Calculated properties

r2SCAN+rVV10 run on monoclinic AsP3 (P21/m, No. 11) finished: B0 = 34 GPa
r2SCAN+rVV10 run on rock-salt zirconium carbide finished: B0 = 234 GPa; vs observed: bulk modulus = 227.9 GPa (NaCl type)
r2SCAN meta-GGA run on Ba2P2Se6 (P21/c) finished: B0 = 25 GPa
r2SCAN meta-GGA run on Fe17Pt2 (I4/mmm) finished: B0 = 183 GPa
r2SCAN meta-GGA run on MgS (Pnma) finished: B0 = 48 GPa; vs observed: MgS (Fm-3m): bulk modulus = 78.9 GPa
r2SCAN+rVV10 run on tetragonal ordered Hg0.4Cd0.6S (I-4m2, No. 119) finished: B0 = 63 GPa
r2SCAN meta-GGA run on triclinic magnesium pyrosulfate (P1, No. 1) finished: B0 = 40 GPa
r2SCAN+rVV10 run on cubic AgCl6Cs2Y (Fm-3m, No. 225) finished: B0 = 32 GPa
r2SCAN meta-GGA run on orthorhombic indium phosphate (Pnma, No. 62) finished: B0 = 37 GPa; vs observed: InPO4 (Cmcm): bulk modulus = 97 GPa (powder, synchrotron XRD in a diamond anvil cell)
DFT (PBEsol) run on tetragonal BiPr2Pt2Y3 (I-42m, No. 121) finished: B0 = 63 GPa
r2SCAN meta-GGA run on tetragonal Ba24FO31TcZr3 (P4mm, No. 99) finished: B0 = 74 GPa
r2SCAN+rVV10 run on Sr3N8 (P4/mmm) finished: B0 = 48 GPa
r2SCAN meta-GGA run on monoclinic NaOH·H2O (P21/c, No. 14) finished: B0 = 23 GPa
r2SCAN+rVV10 run on monoclinic CaHf2S6Sn (P21/m, No. 11) finished: B0 = 43 GPa
r2SCAN meta-GGA run on triclinic Pt2SbTe3 (P-1, No. 2) finished: B0 = 50 GPa
r2SCAN meta-GGA run on rhombohedral CaMgO6Pb2 (R-3, No. 148) finished: B0 = 127 GPa
r2SCAN meta-GGA run on triclinic AsCs5Mo4O16 (P-1, No. 2) finished: B0 = 22 GPa
r2SCAN meta-GGA run on tetragonal Na2O4Re (I4/mmm, No. 139) finished: B0 = 108 GPa
r2SCAN meta-GGA run on Sc2InS (R-3m) finished: B0 = 81 GPa
r2SCAN meta-GGA run on triclinic Hf3Li8N8Ti (P-1, No. 2) finished: B0 = 133 GPa
r2SCAN meta-GGA run on monoclinic Ca5Pt2 (C2/c, No. 15) finished: B0 = 38 GPa
r2SCAN+rVV10 run on MgZnAs2 (Pca21) finished: B0 = 62 GPa
r2SCAN meta-GGA run on trigonal F6LaPr (P321, No. 150) finished: B0 = 116 GPa
r2SCAN meta-GGA run on sperrylite (platinum diarsenide) finished: B0 = 153 GPa; vs observed: bulk modulus = 220 GPa (high-pressure equation of state)